DFT results

Pt2NiSn (space group I4/mmm) was studied in r²SCAN, where its calculated energy band gap equals 0.00 eV.

Within HSE06, K2Pt(H2O2)(CN)4 (space group C2/c) is found to have a calculated energy band gap of 2.44 eV.

Pu2BrF4 (space group R-3m) was studied in HSE06, where its calculated energy band gap equals 0.15 eV.

Within r²SCAN, Cs2Pd(SeO3)2 (space group C2/m) is found to have a calculated energy band gap of 1.90 eV.

Within HSE06, In3VF6 (space group Pnnm) is found to have a calculated energy band gap of 2.07 eV.

Tl3Cd2UTe6 (space group C2/m) was studied in r2SCAN+rVV10, where its calculated energy band gap equals 0.49 eV.

h-lutetium manganite (space group P63cm) was studied in r2SCAN+U, where its calculated energy band gap equals 1.31 eV. When it is measured, the band gap is 1.1 eV (single crystal, onset of optical conductivity).

Within r²SCAN, U3HfZr2N6 (space group C2/m) is found to have a calculated energy band gap of 0.00 eV.

Within HSE06, Ca5GaBr5 (space group C2/m) is found to have a calculated energy band gap of 1.10 eV.

Within HSE06, C12H32Au2Cl8N2O6 (space group P-1) is found to have a calculated energy band gap of 2.65 eV.

thulium(III) hydride (space group P-3c1) was studied in HSE06 (remark: 4f levels left out), where its calculated energy band gap equals 0.12 eV.

Sr3Pd4Bi2 (space group C2/m) was studied in HSE06, where its calculated energy band gap equals 0.00 eV.